Computed values

When Cs2PdS2 [Immm] is calculated with HSE06, the calculated smallest direct gap is 2.631 eV. When intermetallic Cu5Fe [Cmmm] is calculated with PBEsol, the spin polarization near E_F is -64.98 %, the modulus of rigidity (Hill average) is 58.53 GPa, the E_VRH is 157.3 GPa, the Hill-averaged Poisson ratio is 0.344, the longitudinal wave velocity of the polycrystalline aggregate is 5.202 km s⁻¹ and the isotropic aggregate V_S is 2.539 km s⁻¹. We ran PET-OMat-S (machine-learned potential) on calcium copper titanium hydride (CaCuTiH6) [F-43m] and found that its modulus of rigidity (Hill average) is 24.33 GPa, its E_VRH is 64.11 GPa, its C11 is 88.42 GPa, its C12 is 43.68 GPa, its C44 is 25.72 GPa and its Hill-averaged Poisson ratio is 0.318. We ran HSE06 on cesium hexafluoroaurate [R-3] and found that its calculated smallest direct gap is 4.769 eV. As measured, CS14 (R-3m) at ambient pressure has a volume of 25.30 Å³/atom (diffraction). We ran r²SCAN+D3(BJ) on CS14 [R-3m] (at 1.5 GPa) and found that its mean atomic volume is 23 Å³ per atom. We ran r2SCAN on rutile vanadium dioxide [P42/mnm] (-1.2% uniaxial strain along [110]) and found that its total magnetic moment per atom is 0.3 μB per atom. We ran AK13 on CdAg2GeSe2Te2 [P1] and found that its calculated bandgap is 0.0 eV. When MoCsSO6 [P312] is calculated with PBEsol, the total magnetic moment per atom is 0.0 μB per atom.